| crystal | space group | case | functional | result | experimental value |
|---|---|---|---|---|---|
| monoclinic SnBePSb | Cc | - | HISS | calculated E<sub>g</sub>^dir 1.179 eV | - |
| orthorhombic (pentafluorophenyl)silver(I) | Cmcm | - | evGW@r2SCAN | calculated E<sub>g</sub>^dir 6.135 eV | - |
| Ag3PS4 | Pmn21 | -3.6% uniaxial strain along [010] | hybrid DFT (HSE06) | calculated E<sub>g</sub>^dir 2.218 eV | unstrained Ag3PS4 (Pmn21): band gap 2.43 eV (powder, diffuse reflectance) |
| trigonal Zn<sub>7</sub>CdO<sub>8</sub> | P3m1 | - | MS2 | calculated E<sub>g</sub>^dir 0.224 eV | - |
| chalcopyrite CdSiAs2 | I-42d | +2% uniaxial strain along [001] | hybrid DFT (HSE06) | calculated E<sub>g</sub>^dir 1.476 eV; m<sub>h</sub>* (harmonic average over directions) 0.188 m_e; energy relative to the unstrained structure 1.537 meV atom⁻¹; σ<sub>uniaxial</sub> (tensile > 0) 1.117 GPa | unstrained CdSiAs2 (chalcopyrite, I-42d): band gap 1.55 eV (at Γ) |
| CuBC4N4 | P-43m | -1% biaxial strain in the (110) plane | DFT-LDA | calculated E<sub>g</sub>^dir 3.397 eV | - |
| orthorhombic oxygen difluoride | Pnma | at a pressure of 4 GPa | r2SCAN+D3(BJ) | calculated E<sub>g</sub>^dir 2.943 eV | - |
| KNaTa2O6 | Amm2 | -1.5% biaxial strain in the (100) plane | HSE06@PBE | calculated E<sub>g</sub>^dir 4.240 eV | - |
| rhombohedral BiAlMg<sub>2</sub>O<sub>6</sub> | R3 | - | hybrid DFT (HSE06) | calculated E<sub>g</sub>^dir 3.338 eV | - |
| monoclinic Mo<sub>2</sub>ZnMgO<sub>8</sub> | P2 | - | DFT (PBEsol) | calculated E<sub>g</sub>^dir 2.393 eV | - |
| monoclinic C<sub>12</sub>H<sub>12</sub>Te<sub>4</sub> | C2/m | at a pressure of 4.5 GPa | HISS+SOC | calculated E<sub>g</sub>^dir 0.871 eV | - |
| orthorhombic NaH<sub>6</sub>PO<sub>6</sub> | P2<sub>1</sub>2<sub>1</sub>2<sub>1</sub> | - | DD-r2SCANH | calculated E<sub>g</sub>^dir 10.30 eV | - |